DFT results

Q: What does r2SCAN+rVV10 give for CdSn5O6 in Cm?
A: The calculated E_gap is 0.5 eV.

Task: estimate the r²SCAN result for LaNi2Si2 in #139.
Answer: DOS near EF (about ±0.2 eV) 0.699 states/eV per atom

Task: estimate the PET-OMat-S (machine-learned potential) result for C3In5N in #186.
Answer: C44 48.38 GPa

Q: What does r²SCAN give for PbSi3C4 in Cm (on the lattice of SnSi3C4)?
A: The effective mass of electrons is 0.48 m₀.

Q: What does HSE06+D3(BJ) give for O6Sc2SiZn in #87 (at 2 GPa)?
A: The calculated minimum vertical band gap is 4.121 eV.

Task: estimate the r²SCAN result for O5SnW in #8 (at 2.5 GPa).
Answer: calculated E_gap 2.5 eV

Experiment gives AlGa2N3 (alloy, P63mc) a band gap of 4.09 eV (film, photoluminescence peak).
Q: What does HSE06@PBE give for AlGa2N3 in #156 (+1.6% biaxial strain in the (10-10) plane)?
A: The calculated minimum vertical band gap is 3.386 eV.

Q: What does r²SCAN give for SnCdSi2O6 in C2/c?
A: The calculated density is 4.951 g/cm3, the average nearest-neighbor distance is 1.749 Å, the lattice parameter along the a axis is 10.66 Å, the cell length b is 9.178 Å, the length of lattice vector c is 5.440 Å and the angle β between the conventional lattice vectors a and c is 105.0 deg.

Q: What does PBEsol give for ordered SnS1.75Se0.25 in #160?
A: The E_form is -0.4 eV/atom.

Q: What does PBE give for Co2NiSn2S2 in C2/m (-2.25% biaxial strain in the (001) plane)?
A: The DOS near EF (about ±0.2 eV) is 0.679 states/eV per atom, the spin polarization near the Fermi level is 0.82 %, the largest atomic spin magnetic moment is 0.391 μ_B, the E_strain is 8.044 meV/atom and the ⟨σ∥⟩ (tension positive) is -3.459 GPa.

Q: What does PBE give for CN3RuTaV2 in #156?
A: The calculated density is 9.388 g/cm3, the average nearest-neighbor distance is 2.104 Å, the lattice parameter along the a axis is 2.864 Å, the length of lattice vector c is 10.90 Å and the average Ru-site bond length (6 nearest neighbors) is 2.179 Å.

Q: What does PET-OMat-S (machine-learned potential) give for GaLiP2Sr in #119?
A: The E_form is -0.8 eV/atom.

Task: estimate the GLLB-SC result for ordered Hf0.5Zr0.5S2 in #164 (-1.6% uniaxial strain along [1-100]).
Answer: orientationally averaged effective hole mass (harmonic average) 0.701 m₀

Q: What does PET-OMAD-S (machine-learned potential) give for ordered Ta0.5Nb0.5Sb in #44 (remark: without LO-TO splitting)?
A: The maximum zone-center phonon frequency (no LO-TO splitting) is 248 cm^-1.

Q: What does PBE0@PBE give for Ga2InN3 in #156?
A: The calculated minimum vertical band gap is 2.317 eV.

Measurements on NbN (Fm-3m) find a volume of 10.47 Å³/atom (diffraction).
Task: estimate the PET-MAD-S 1.6 (machine-learned potential) result for NbN (niobium(III) nitride) in #186.
Answer: V/N 13 Å3/atom

Task: estimate the EAM (force field) result for NiCu2Al in Cmmm (+1.5% biaxial strain in the (010) plane) (remark: doubtful: it relaxed to a cell whose proportions differ from the given one's by over 8%).
Answer: E_strain 0.844 meV/atom and ⟨σ∥⟩ (tension positive) 0.649 GPa

Q: What does HSE06@PBE give for Cd2F6Hg in #71 (+2% biaxial strain in the (100) plane)?
A: The calculated E_gap is 4.0 eV.

Task: estimate the PBE result for an atomically thin sheet of WTe2 (tungsten(IV) telluride).
Answer: ionization energy 4.7 eV

As measured, Au (Fm-3m) has a bulk modulus of 173 GPa (fcc).
Task: estimate the r²SCAN result for Au in Fm-3m.
Answer: bulk modulus B 154 GPa

Q: What does PET-OMAD-S (machine-learned potential) give for YSc2Al3N6 in P3m1 (remark: without LO-TO splitting)?
A: The maximum zone-center phonon frequency (no LO-TO splitting) is 723 cm^-1.

Q: What does RPBE give for AgAuMg2 in #225?
A: The DOS near EF (about ±0.2 eV) is 0.279 states/eV per atom and the average Fermi velocity is 12.45 10⁵ m/s.

Task: estimate the HSE06@PBE result for an atomically thin sheet of Bi3SbTe6 (+0.8% biaxial strain in its plane).
Answer: calculated minimum vertical band gap 1.522 eV

Task: estimate the PBE result for HfVS4 in Pc.
Answer: DOS near EF (about ±0.4 eV) 0.292 states/eV per atom, spin polarization near the Fermi level 85.57 % and largest atomic spin magnetic moment 1.174 μ_B